Compound  Symmetry  Case  Method  Remark  Computed band-gap energy [eV]  expt.
LaAsO4  I41/amd  (001) in-plane biaxial strain of -2%  BLYP  -  4.16  -
MgMn2Hg2Te5  Cm  ISPIN = 1  DFT-HSE06  -  0.00  -
Ba2SrPbS4  P2/m  -  DFT-PBEsol  -  2.01  -
PbTi2SnO6  Amm2  -0.5% strain applied along the [100] axis  DD-r2SCANH  -  2.92  -
CaZnAsI  R-3m  sheared by +3.6% between the [1-100] and [0001] axes  DFT (LDA)  -  0.87  -
BiAs2InSe2Te4  Pm  (001) in-plane biaxial strain of -3%  DFT (LDA)  -  0.00  -
MgTiF6  Fm-3m  -  SCAN  -  5.19  -
Sr4PBiS  I4mm  -  DFT-PBEsol  -  0.46  -
LiCd2InSe4  I-42m  (001) in-plane biaxial strain of +1.5%  DFT-r2SCAN  -  1.59  -
orthorhombic CdP2  -  (100) in-plane biaxial strain of +2%  DFT-HSE06  -  2.05  unstrained CdP2 (P43212): band gap 2.06 eV (single crystal, 300 K)
TlSe-type In0.5Ga0.5Se  -  (001) in-plane biaxial strain of +1.2%  r2SCAN+rVV10  -  0.00  -
YNi2Ga  P63/mmc  -  DFT-HSE06  -  0.00  -
Sn4Si2TeSe  P-6m2  -  HSE12  -  0.00  -
Ta3WB4  P-1  -  DFT-r2SCAN  -  0.00  -
C10H18Br2N4S2Sn  P-1  -  HSE06+D3(BJ)  doubtful: the cell's symmetry or starting geometry may have kept it from a lower structure  4.55  -
Hf2MnRh  P4/mmm  -  rSCAN  -  0.00  -